Computed values

When LiSbS2 [P-3m1] is calculated with DFT (PBE), the Debye temperature from elastic constants is 288.8 K.

When cubic PbTiO3 (input space group Pmmm, No. 47) is calculated with MACE-MPA-0 (machine-learned potential), the Debye temperature from elastic constants is 476.1 K. When PbTiO3 (P4mm) is measured, the Debye temperature is 337 K (polycrystal, calorimetric, specific heat).

We ran DFT (PBEsol) on Mg2GeSiO6 [R3] and found that its Debye temperature from elastic constants is 788.6 K.

When FePd3 [Pm-3m] (lattice fixed to that of FeCo3) is calculated with DFT (PBE), the Debye temperature from elastic constants is 522.6 K.

When L12 Ni3Si (lattice fixed to that of Ni3Ge) is calculated with DFT (PBE), the Debye temperature from elastic constants is 496.4 K.

When RuRhAl2 [Fm-3m] is calculated with DFT (PBEsol), the Debye temperature from elastic constants is 553.9 K.

When Ga5AlAs6 [Cm] is calculated with PET-OMat-S (machine-learned potential), the Debye temperature from elastic constants is 324.3 K.

We ran PET-OMAD-S (machine-learned potential) on rock-salt GaN [Fm-3m] and found that its Debye temperature from elastic constants is 715.3 K. When GaN (wurtzite, P63mc) is measured, the Debye temperature is 600 K.

We ran DFT (PBEsol) on Au3Zn [R-3m] and found that its Debye temperature from elastic constants is 183.4 K.

When C7Si5 [C2] is calculated with PET-MAD-S 1.6 (machine-learned potential), the Debye temperature from elastic constants is 1194 K.

When InAl3Sb2As2 [Amm2] (lattice fixed to that of GaAl3Sb2As2) is calculated with DFT (PBEsol), the Debye temperature from elastic constants is 281.9 K.

When Ag5Cl3I2 [Immm] is calculated with DFT (PBEsol), the Debye temperature from elastic constants is 146.6 K.

We ran GFN1-xTB (tight binding) on Sn2Ge3Si3 [Cm] and found that its Debye temperature from elastic constants is 301.3 K.

We ran PET-OMAD-S (machine-learned potential) on In4AlPAs4 [Cm] and found that its Debye temperature from elastic constants is 256.1 K.

When Ni is calculated with rVV10, the Debye temperature from elastic constants is 477.2 K. Experiment gives it a Debye temperature of 456 K (bulk).

We ran MEAM (force field) on hcp Ir [P63/mmc] and found that its Debye temperature from elastic constants is 428.9 K. Measurements on Ir (Fm-3m) find a Debye temperature of 420 K (calorimetric, fit of specific heat).